Computed values

Compound	Symmetry	System	Method	Remark	Result	measured
rock-salt NaBr	Fm-3m, no. 225	-	PBE+D3	-	calculated smallest direct gap 4.191 eV	band gap 7.4 eV
NbV3O8	C2/m, no. 12	-	SCAN	-	largest spin moment on one atom 1.361 μB	-
GeSiO4	P2, no. 3	-	DFT (PBEsol)	-	volume 13.2 Å³ per atom	-
Ir11Ni2Zn4C6	Pmmm, no. 47	-	DFT (PBE)	-	net magnetic moment 0.08 μB per atom	-
TaNbCN	Amm2, no. 38	started as Pm	PET-OMAD-S (machine-learned potential)	-	volume 10.8 Å³ per atom	-
Sr2RuSnO6	I4/m	-0.5% biaxial strain in the (100) plane	BLYP	not the ground state	net magnetic moment 0.20 μB per atom	-
Nb3CB2	Amm2, no. 38	-	r2SCAN meta-GGA	-	density 7.119 g/cm³; mean distance to the nearest neighbour 1.963 Å; lattice constant a 6.588 Å; lattice constant b 7.722 Å; lattice constant c 5.728 Å; mean distance from the Nb site to its first shell of neighbours 2.362 Å	-
NaLiAu2	P4/mmm, no. 123	at 2 GPa	PBEsol+D3(BJ)	-	density of states within about 0.2 eV of the Fermi level 0.270 states/eV per atom	-
Cu3In2GaO6	C2/m, no. 12	-	r2SCAN meta-GGA	doubtful: it includes the strain energy of another functional's geometry	formation energy -1.35 eV per atom	-
MoWN2	P-6m2	P-6m2 order with 25% unlike pairs	r2SCAN meta-GGA	-	lattice constant a 2.860 Å; lattice constant c 17.29 Å; density 12.52 g/cm³; mean distance to the nearest neighbour 2.174 Å	-
HfZr2O6	C2, no. 5	-2.4% uniaxial strain along [100]	DFT (PBEsol)	doubtful	hole mass (harmonic mean over directions) 2.386 m_e	-
PbSb2Te4	-	sheet	DFT (PBEsol)	-	electron affinity 4.34 eV	-
Fe2CoPt	Amm2, no. 38	-1.5% uniaxial strain along [001]	r2SCAN meta-GGA	-	net magnetic moment 2.03 μB per atom	-
NbP	I4_1md, no. 109	+1% biaxial strain in the (001) plane	MACE-MPA-0 (machine-learned potential)	-	energy relative to the unstrained cell 3.748 meV/atom; mean in-plane stress, positive in tension 3.789 GPa	-
Mg2GaAl3O8	C2/m, no. 12	-	HSE06@PBE	-	calculated band gap 5.54 eV	-
Mn3Fe2RuAs3	Amm2, no. 38	-	DFT (PBE)	-	net magnetic moment 1.41 μB per atom	-
CuPt-ordered Ga2PAs	-	on the lattice of Al2PAs	RPBE	-	calculated smallest direct gap 1.031 eV	GaP0.5As0.5 (alloy, F-43m): smallest direct gap 2.04 eV (polycrystal, 1e+17 carriers per cm³, 300 K, electroreflectance)
Zn8S2Se3Te3	Pm, no. 6	-4.5% biaxial strain in the (001) plane, other dimensions held	PBE0@PBE	-	calculated band gap 2.02 eV	-
FePdNi6	P4/mmm, no. 123	+4.5% biaxial strain in the (001) plane	DFT (PBEsol)	-	net magnetic moment 0.83 μB per atom	-
hcp Cd	-	-	DFT (PBEsol)	-	volume 20.9 Å³ per atom	volume 21.59 Å³/atom (diffraction)
Na3Li2Cl5	C2/m, no. 12	-	r2SCAN meta-GGA	-	calculated band gap 6.12 eV	-
TaP	I4_1md, no. 109	-4.5% uniaxial strain along [100], other dimensions held	DFT (PBEsol)	-	lowest optical phonon at the zone centre (negative if imaginary) 149.2 cm⁻¹	-
Ni2AuAg	C2/m	spins ferromagnetic	r²SCAN+rVV10	-	density of states within about 0.4 eV of the Fermi level 0.904 states/eV per atom; spin polarisation near the Fermi level -65.14 %; largest spin moment on one atom 0.708 μB	-
InGaS2	-	sheet	WC	-	calculated band gap 1.79 eV	-
AlWCo4	F-43m, no. 216	-	WC	-	calculated band gap 0.00 eV	-
moganite (SiO2)	-	-	r2SCAN meta-GGA	-	mean electron effective mass 0.50 electron masses	SiO2 (amorphous): electron mass 0.5 m_e (film, tunnelling effective mass, thermally grown thin oxide, Fowler-Nordheim tunnelling)
CdRh2O4 spinel	-	on the lattice of ZnRh2O4	DFT (PBE)	without LO-TO splitting	highest zone-center phonon frequency 674 cm⁻¹	-
Ru2CoPtSi8	R-3m, no. 166	-	SevenNet-0 (machine-learned potential)	-	elastic constant C11 137.6 GPa; elastic constant C12 150.5 GPa; elastic constant C13 156.0 GPa; elastic constant C33 193.3 GPa; elastic constant C44 -21.99 GPa	-
NiAs-type PtBi	P63/mmc	-	SCAN	doubtful	density of states within about 0.2 eV of the Fermi level 0.443 states/eV per atom	-
Pt6GeSi2	P-62m	-2% biaxial strain in the (0001) plane	AM05	-	density of states within about 0.2 eV of the Fermi level 0.237 states/eV per atom	-
HfZrTi2Cr8	P3m1, no. 156	on the lattice of HfZrTi2W8	r²SCAN+rVV10	doubtful	density of states within about 0.4 eV of the Fermi level 1.408 states/eV per atom; spin polarisation near the Fermi level -4.18 %; largest spin moment on one atom 3.211 μB	-
VNb2GeSi5	I4mm, no. 107	-	r2SCAN meta-GGA	-	formation energy -0.33 eV per atom	-